Lattice constant a, by material and method

RbOs2O6 (Fd-3m): calculated: DFT-HSE06 10.1 Å; PBE0 10.1 Å; DFT-PBE 10.21 Å; BEEF-vdW 10.24 Å; revPBE+D3 10.18 Å; DFT-PBEsol 10.12 Å; rVV10 10.25 Å; DFT (LDA) 10.02 Å | lab: 10.114 Å (β-pyrochlore); 10.114 Å (beta-pyrochlore, 300 K, structural refinement); 10.12 Å (beta-pyrochlore); 10.108 Å (2 K, diffraction)
In2BP3O12 (P63/m): calculated: DFT-PBEsol 8.223 Å; DFT-r2SCAN 8.205 Å; r2SCAN0 8.182 Å; PBE0 8.253 Å; AM05 8.274 Å; RPBE 8.414 Å; DFT (LDA) 8.132 Å; DFT-PBE 8.317 Å | lab: 8.17 Å (293 K, diffraction)
tetragonal CsPb2Br5 (I4/mcm): calculated: BLYP 8.919 Å; PBE0 8.545 Å; revPBE+D3 8.495 Å; SCAN 8.498 Å; DFT-PBE 8.603 Å; DFT-PBEsol 8.377 Å; DFT-HSE06 8.553 Å; BEEF-vdW 8.733 Å | lab: 8.476 Å (powder XRD)
tetragonal Sr2MgWO6: calculated: DFT (LDA) 5.497 Å; DFT-PBE 5.627 Å; DFT-r2SCAN 5.578 Å; DFT-PBEsol 5.556 Å | lab: 5.585 Å (powder X-ray diffraction)
hP16-WB3: calculated: DFT-r2SCAN 5.181 Å | lab: 5.199 Å (hexagonal, 300 K, powder X-ray diffraction)
PbBAsO5 (P31): calculated: DFT-r2SCAN 7.163 Å | lab: 7.122 Å (single crystal, single-crystal X-ray diffraction)
defect pyrochlore NaSbO3: calculated: DFT-PBE 10.39 Å | lab: 10.2 Å (pyrochlore type, poorly crystallized)
YCr6Ge6 (P6/mmm): calculated: DFT-PBEsol 5.039 Å; DFT-PBE 5.107 Å; DFT-r2SCAN 5.072 Å | lab: 5.169 Å (HfFe6Ge6-type, powder X-ray diffraction)
BaPtSn3 (I4mm): calculated: DFT-r2SCAN 4.93 Å | lab: 4.85 Å (single crystal, single-crystal X-ray diffraction)
perovskite RbVF3: calculated: DFT-PBE 4.228 Å; DFT-PBEsol 4.135 Å; DFT-r2SCAN 4.17 Å | lab: 4.17 Å; 4.182 Å (diffraction)
LaPtSn (P-62m): calculated: DFT-PBE 7.726 Å; DFT-PBEsol 7.592 Å | lab: 7.626 Å (Guinier X-ray powder diffraction)
GdAg2In (Fm-3m): calculated: DFT-PBEsol 6.921 Å | lab: 6.965 Å (diffraction)